First-principles data

MgHgS2 (P3m1), +0.75% uniaxial strain along [1-100] by DD-RSH-CAM -> calculated band gap 2.0 eV
Fr₃CsCuBr₃ (Amm2) by PBEsol -> longitudinal speed of sound in a polycrystal 1.920 km/s, transverse speed of sound in a polycrystal 1.023 km/s, elastic Debye temperature 93.41 K
MgZn₂Ge₃As₆ (C2) by SevenNet-0 (machine-learned potential) -> lowest optical phonon at the zone centre (negative if imaginary) 56.37 cm⁻¹
BaCu₂Al (P6₃/mmc) by HSE06 -> calculated band gap 0.0 eV
Cs₃Au₂Br (Immm), under 2 GPa pressure by vdW-DF3-opt2 (remark: without LO-TO splitting) -> highest zone-center phonon frequency 110 cm⁻¹
HfSnO₄ (Pmmm) by PBEsol (remark: without LO-TO splitting) -> highest zone-center phonon frequency 785 cm⁻¹
SrCuBi (P6₃/mmc) by optB88-vdW -> calculated band gap 0.0 eV
ordered Hg₀.₂₅Mg₀.₇₅S₀.₇₅Te₀.₂₅ (R3m) by SevenNet-l3i5 (machine-learned potential) (remark: without LO-TO splitting) -> highest zone-center phonon frequency 344 cm⁻¹
ordered Sr₀.₅Ca₀.₅I₂ (Cmmm) by MACE-MPA-0 (machine-learned potential) -> volume 47 Å³ per atom
CsRbLiInH₆ (P3m1) by PET-OMat-S (machine-learned potential) -> bulk modulus 15 GPa
MgSnP₂O₈ (C2/m), (100) in-plane biaxial strain of -0.5% by HSE06 -> calculated band gap 5.0 eV
ScZrRuIr (F-43m) by LDA -> Poisson's ratio (Hill average) 0.317, longitudinal speed of sound in a polycrystal 5.361 km/s, transverse speed of sound in a polycrystal 2.776 km/s, elastic Debye temperature 365.6 K
ScYO₂ (R3̄m) by MACE-MPA-0 (machine-learned potential) (remark: without LO-TO splitting) -> highest zone-center phonon frequency 566 cm⁻¹
CaZrCl₆ (Fm3̄m) by PET-MAD-S 1.6 (machine-learned potential) -> bulk modulus 29 GPa
pyrochlore Sc2Si2O7 (Fd-3m), at 4 GPa by HSE06 (remark: without LO-TO splitting) -> highest zone-center phonon frequency 905 cm⁻¹
orthorhombic SiS₂, uniaxially strained by +3% along [100], zero transverse strain by LDA (remark: doubtful: it relaxed to a cell whose proportions differ from the given one's by over 8%; without LO-TO splitting) -> highest zone-center phonon frequency 622 cm⁻¹ [lab value: unstrained SiS2 (bulk chain structure of edge-sharing tetrahedra, Ibam): highest zone-centre phonon = 630 cm⁻¹ (Raman)]